compound & space group & case & method & remark & average volume per atom [Å^3/atom] & expt. \\
\hline
Ca4Au4Si3Ge & R3 & - & r2SCAN meta-GGA & - & 22.7 & - \\
K2RuI6 & Fm-3m & - & r2SCAN meta-GGA & - & 39.2 & - \\
bismuth-IV & - & - & DFT (PBEsol) & - & 30.9 & Bi (R-3m): volume 35.39 Å³/atom (diffraction) \\
C14H14N4O6 & P-1 & at p = 4.5 GPa & PET-OMat-S+D3(BJ) (machine-learned potential) & - & 7.6 & C14H14N4O6 (P-1) at ambient pressure: volume 8.87 Å³/atom (100 K, diffraction) \\
BaSnCuSe3 & P2_1/m & (010) plane strained biaxially by -2% & MACE-MPA-0 (machine-learned potential) & - & 27.6 & - \\
SnPb4CGe4 & I-4m2 & - & DFT (PBEsol) & - & 28.1 & - \\
tin & C2/m & - & r2SCAN meta-GGA & - & 37.9 & Sn (I41/amd): volume 27.05 Å³/atom (diffraction) \\
LaNiCd & P-62m & - & MACE-MPA-0 (machine-learned potential) & - & 22.6 & - \\
lead orthogermanate & I4/mmm & - & r2SCAN meta-GGA & - & 13.6 & - \\
MgNb2S4 & Pnnm & - & r2SCAN meta-GGA & - & 18.0 & - \\
IF5 & Cmc21 & - & rev-vdW-DF2 & - & 16.1 & IF5 (C2/c): volume 15.91 Å³/atom (diffraction) \\
HgGeTeO6 & P312 & - & SevenNet-l3i5 (machine-learned potential) & - & 13.0 & - \\
La6AgAuO12 & C2/m & (001) plane strained biaxially by -4.5% & DFT (PBEsol) & - & 14.6 & - \\
Co2Ag2Ir3 & Cm & (001) plane strained biaxially by -0.8% & SevenNet-0 (machine-learned potential) & doubtful: it relaxed to a cell whose proportions differ from the given one's by over 8% & 14.6 & - \\
Zr2V2C3N & R-3m & - & HSE06 hybrid DFT & - & 10.5 & - \\
V6N & P-31m & - & DFT (PBEsol) & - & 12.1 & - \\
BaAg2As2 & I4/mmm & [001] axis strained uniaxially by +1.6% & optB88-vdW & - & 24.0 & unstrained BaAg2As2 (I4/mmm): volume 23.02 Å³/atom (295 K, diffraction) \\
SnBiSe3 & R-3 & (0001) plane strained biaxially by -0.8% & PET-OMat-S+D3(BJ) (machine-learned potential) & - & 28.3 & - \\
InAlTe2 & Cm & [100] axis strained uniaxially by +1.5% & HSE06 hybrid DFT & - & 32.7 & - \\
hexagonal vanadium diboride & - & (0001) plane strained biaxially by -0.8% & DFT-LDA & - & 7.4 & unstrained VB2 (P6/mmm): volume 7.82 Å³/atom (diffraction) \\
ZrTiAg8 & C2/m & - & PET-MAD-S 1.6 (machine-learned potential) & - & 17.7 & - \\
Mg2Cd2ZnS5 & P1 & - & DFT (PBEsol) & - & 22.7 & - \\
Nb7Si & I4/mmm & - & r2SCAN meta-GGA & - & 17.4 & - \\
TaMo7 & P4/mmm & [110] axis strained uniaxially by -1.6% & DFT (PBEsol) & - & 15.4 & - \\